SevenNet-l3i5 (machine-learned potential) predicts that ZnHfO3 (Cm) has a volume of 12.7 Å³/atom. WC gives Ru3IrO8 (Cmmm) (-1% equibiaxial strain in (010)) a density of states within about 0.4 eV of the Fermi level of 0.544 states/eV per atom. r2SCAN+D3(BJ) predicts that ordered MgGe0.5Sn0.5O3 (Cc) ((100) in-plane biaxial strain of +1.5%, no out-of-plane cell relaxation) has a mean electron effective mass of 0.39 m_e. SevenNet-l3i5 (machine-learned potential) predicts that PtNi3Ge2Si2 (Pm) (+0.75% equibiaxial strain in (001)) has an energy relative to the unstrained cell of 0.703 meV/atom and a mean in-plane stress, positive in tension of 1.089 GPa. r2SCAN predicts that ordered Hg0.5Zn0.5Se (P63mc) (remark: doubtful: the gap is so narrow that the bands may be inverted) has a hole mass (harmonic mean over directions) of 0.085 m_e. PET-OMat-S (machine-learned potential) gives NdLaCrGa6 (F-43m) a volume of 19.9 Å³/atom. RPBE predicts that Nb3CS2 (P-3m1) has a theoretical band gap of 0.00 eV. MACE-MPA-0 (machine-learned potential) gives LaFePtGa2 (I-4m2) a volume of 19.1 Å³/atom. PET-OMAD-S (machine-learned potential) predicts that GeSi2C2 (R3m) has a volume of 12.4 Å³/atom. rigid-ion Morse (force field) gives BaSrTiSnO6 (F-43m) a lowest optical phonon at the zone centre (negative if imaginary) of 117.7 cm⁻¹. PBE+D3(BJ) predicts that PbMgSSe (P-6m2) has a volume of 31.8 Å³/atom. PBEsol predicts that VMoN2 (P-6m2) (-0.5% equibiaxial strain in (0001)) has a volume of 9.1 Å³/atom. PET-OMat-S (machine-learned potential) predicts that RuNi5Cu2Al8 (Cmmm) (remark: without LO-TO splitting) has a highest zone-center phonon frequency of 380 cm-1. PET-OMat-S (machine-learned potential) predicts that AsP2 (Pa-3) (remark: doubtful: it includes the strain energy of another functional's geometry) has a formation energy of 0.20 eV/atom. MACE-MPA-0 (machine-learned potential) gives Ga2Al4PAs5 (Cm) a shear modulus (Hill average) of 34.48 GPa, a Young's modulus (Hill average) of 90.43 GPa, a Poisson's ratio (Hill average) of 0.311, a Vickers hardness (empirical estimate) of 5.206 GPa, a longitudinal speed of sound in a polycrystal of 5.677 km/s and a transverse speed of sound in a polycrystal of 2.971 km/s. HSE06 predicts that cubic perovskite KMnF3 (Pm-3m) has a largest spin moment on one atom of 4.624 μB. Experiment gives it an ordered moment of 5.1 μB (perovskite, for Mn, neutron diffraction). r2SCAN predicts that MnGa2O4 (Fd-3m) (remark: doubtful: it includes the strain energy of another functional's geometry) has a formation energy of -2.10 eV/atom. PBEsol predicts that LiSbS2 (P4/mmm) has a density of 4.121 g/cm³, a mean distance to the nearest neighbour of 2.616 Å, a lattice constant a of 3.854 Å, a lattice constant c of 5.232 Å and a shortest distance from Li to another atom of 2.616 Å. PBEsol predicts that PbSnHfZrO6 (F-43m) (constrained to the PbSnHfTiO6 lattice) has a mean electron effective mass of 0.24 m_e. r2SCAN+D3(BJ) predicts that an isolated sheet of BiSbSeTe2 (under an in-plane biaxial strain of +1%) (remark: doubtful) has an electron affinity of 4.44 eV. PBE+D3 predicts that Al2Se2Te (R-3m) (remark: without LO-TO splitting) has a highest zone-center phonon frequency of 352 cm-1. PBE predicts that CsCl-type CoGa (constrained to the CoAl lattice) (remark: without LO-TO splitting) has a highest zone-center phonon frequency of 246 cm-1. RPBE predicts that VN (P63/mmc) (-0.5% equibiaxial strain in (0001)) has a density of states within about 0.2 eV of the Fermi level of 0.355 states/eV per atom and a mean Fermi velocity of 2.789 10⁵ m/s. PBE gives ε-Ti2N (P42/mnm) (+1.5% uniaxial strain along [100]) a density of states within about 0.2 eV of the Fermi level of 0.493 states/eV per atom, an energy relative to the unstrained cell of 1.529 meV/atom and a uniaxial stress, positive in tension of 2.596 GPa. PBE predicts that TlNaBa2I6 (P4/mmm) has a formation energy of -1.37 eV/atom. HSEsol predicts that In3AlGa2P3As3 (P31m) has a theoretical band gap of 0.60 eV. PBE gives Cu3TeS3Cl (R3m) (-1.6% equibiaxial strain in (10-10)) a theoretical band gap of 0.74 eV. PBE0@PBE gives ordered In0.75Al0.25P (P-43m) a theoretical smallest direct gap of 2.543 eV. In the lab, In0.75Al0.25P (alloy, P63mc) shows a band gap of 2.05 eV (nanostructure, 300 K, cathodoluminescence). HSEsol gives MoReTe4 (P-6m2) (at 3 GPa) a theoretical band gap of 0.00 eV. revTPSS predicts that Sn2PbSi (R3m) (remark: doubtful: it includes the strain energy of another functional's geometry) has a formation energy of 0.29 eV/atom. PBEsol gives MgGeN2 (P3m1) a lattice constant a of 3.209 Å, a lattice constant c of 5.369 Å, a density of 4.333 g/cm³, a mean distance to the nearest neighbour of 1.875 Å, a shortest distance from Ge to its first shell of neighbours of 1.758 Å and a longest distance from Ge to its first shell of neighbours of 1.997 Å. When MgGeN2 (Pna21) is measured, the density is 4.41 g/cm³ (X-ray density, X-ray powder diffraction). HSE06 predicts that YLaSiGeO7 (P1) (+2.4% biaxial strain in the (010) plane) has a theoretical smallest direct gap of 6.076 eV.